CaPd5 (P6/mmm): theory against experiment

### Lattice constant a
| source | value | notes |
|---|---|---|
| LDA | 5.207 Å | calculated |
| PBEsol | 5.256 Å | calculated |
| PBE | 5.344 Å | calculated |
| lab | 5.147 Å | diffraction |

### Volume
| source | value | notes |
|---|---|---|
| PET-OMat-S (machine-learned potential) | 18.41 Å³/atom | calculated |
| r2SCAN | 17.9 Å³/atom | calculated |
| vdW-DF-cx | 17.63 Å³/atom | calculated |
| CHGNet 0.3.0 (machine-learned potential) | 18.64 Å³/atom | calculated |
| PBEsol | 17.48 Å³/atom | calculated |
| PBE | 18.4 Å³/atom | calculated |
| SevenNet-0 (machine-learned potential) | 18.56 Å³/atom | calculated |
| MACE-MPA-0 (machine-learned potential) | 18.63 Å³/atom | calculated |
| PW91 | 18.32 Å³/atom | calculated |
| PET-OMAD-S (machine-learned potential) | 17.5 Å³/atom | calculated |
| rVV10 | 18.75 Å³/atom | calculated |
| r2SCAN+rVV10 | 17.65 Å³/atom | calculated |
| RPBE | 18.99 Å³/atom | calculated |
| LDA | 16.97 Å³/atom | calculated |
| lab | 16.15 Å³/atom | diffraction |

### Lattice constant c
| source | value | notes |
|---|---|---|
| PBE | 4.462 Å | calculated |
| PBEsol | 4.385 Å | calculated |
| LDA | 4.343 Å | calculated |
| lab | 4.224 Å | diffraction |